| Formula | Space group | Case | Functional | Remark | Result | experiment |
|---|---|---|---|---|---|---|
| InAl2N3 | #119 | - | r²SCAN | - | cell parameter a 3.227 Å; length of lattice vector c 13.78 Å; density ρ 4.878 g/cm^3; average nearest-neighbor distance 1.945 Å; shortest In–X distance (X in the first shell) 2.135 Å; maximum distance from In to its first-shell neighbors 2.135 Å | - |
| CsRbPb2STe2 | #8 | - | MACE-MPA-0 (machine-learned potential) | doubtful: it relaxed to a cell whose proportions differ from the given one's by over 8% | transverse elastic wave velocity in the polycrystal 0.945 km s⁻¹; Debye temperature from elastic constants 88.78 K | - |
| Ga2Al2PAs3 | #160 | - | GGA-PBEsol | without LO-TO splitting | highest Γ-point phonon frequency 377 cm^-1 | - |
| antiperovskite Mg3NAs | Pm-3m | at 5 GPa | MS-B86bl | - | cell volume per atom 14 Å³/atom | - |
| Ag2In2TeSe3 | #5 | - | HSE | - | cell volume per atom 30 Å³/atom | - |
| SrPbTeO6 | #149 | +1.5% shear strain between [0001] and [11-20] | r2SCAN+rVV10 | - | theoretical direct gap E_g,dir 2.465 eV | - |
| delafossite CuGaO2 | - | -0.5% biaxial strain in the (10-10) plane | DFT-LDA | - | ΔE vs. the undeformed cell 0.780 meV atom⁻¹; average in-plane stress (σ_xx + σ_yy)/2 (tensile > 0) -2.276 GPa | - |
| Ba3GeO5 | P-43m | - | r²SCAN | - | static dielectric constant 16 | - |
| SnPbScI7 | #8 | - | GGA-PBEsol | - | softest optical mode frequency at q = 0 (negative if unstable) 13.91 cm^-1; average high-frequency dielectric constant 7.192; directionally averaged long-wavelength refractive index 2.682 | - |
| Ba3Te | #12 | - | HSE | - | theoretical energy gap 0.0 eV | - |
| rock-salt CaO | Fm-3m | - | LDA (VWN) | - | theoretical energy gap 3.5 eV | band gap 7.0 eV |
| Hf3NbC2N2 | #187 | - | GGA-PBEsol | - | ΔH_f -1.2 eV/atom | - |
| Sc4TiO4 | #87 | on the lattice of Sc4TiN4 | GGA-PBEsol | - | ρ(300 K) 72 μΩ-cm | - |
| Pd4Ge | P2/m | - | BEEF-vdW | - | cell volume per atom 17 Å³/atom | - |
| HfSn3S6Se2 | #12 | - | GGA-PBEsol | - | compression modulus 39 GPa | - |
| monoclinic SiAs | C2/m | - | DD-PBE0 | - | theoretical energy gap 1.4 eV | band gap 1.45 eV (powder, diffuse reflectance) |